DFT results

Crystal & Space group & Case & Functional & Volume [A^3/atom] & measured \\
\hline
stishovite (silicon dioxide) & - & at 6 gigapascals & PET-OMAD-S (machine-learned potential) & 7.7 & SiO2 (P42/mnm) at ambient pressure: volume 7.75 Å³/atom (diffraction) \\
Bi₂MnFeO₆ & R3, No. 146 & +2% (0001) biaxial strain & GGA-PBEsol & 11.8 & - \\
GeSi9C2 & P3m1 & - & GGA-PBE & 17.6 & - \\
MgZnSe₂ & P6₃mc, No. 186 & +3.6% (0001) biaxial strain & PET-MAD-S 1.6 (machine-learned potential) & 25.7 & - \\
BeCd2ZnSe4 & Pm & +0.75% biaxial strain in the (100) plane & revPBE & 26.1 & - \\
HfSnS₄ & Cmmm, No. 65 & -0.8% (001) biaxial strain & r²SCAN & 22.6 & - \\
EuAlO2Br & C2/m & - & PBE+U & 18.8 & - \\
YbSi & Cmcm, No. 63 & +1.6% strain applied along the [100] axis & MACE-MPA-0 (machine-learned potential) & 23.0 & - \\
Pb2CaTa3O9 & P4/mmm & - & PET-MAD-S 1.6 (machine-learned potential) & 13.2 & - \\
K₄PtNi & R3̄m, No. 166 & +2% strain applied along the [11̄00] axis & PET-OMat-S (machine-learned potential) & 38.6 & - \\
Hf₄VC₅ & R3̄m, No. 166 & - & GGA-PBEsol & 11.5 & - \\
Mg₄MnO₅ & I4/mmm, No. 139 & - & rigid-ion Morse (force field) & 9.8 & - \\
Pb₂SSe & R3̄m, No. 166 & at 2 gigapascals & GGA-PBE & 27.5 & - \\
Ta₃Mn₃Sb₂ & Pmm2, No. 25 & +2.4% (010) biaxial strain & PET-OMat-S (machine-learned potential) & 17.5 & - \\
ZnGeNAs & P3m1, No. 156 & at 2.5 gigapascals & GGA-PBEsol & 16.4 & - \\
cubic aluminum nitride & F4̄3m, No. 216 & - & PET-MAD-S 1.6 (machine-learned potential) & 10.4 & AlN (P63mc): volume 10.43 Å³/atom (diffraction) \\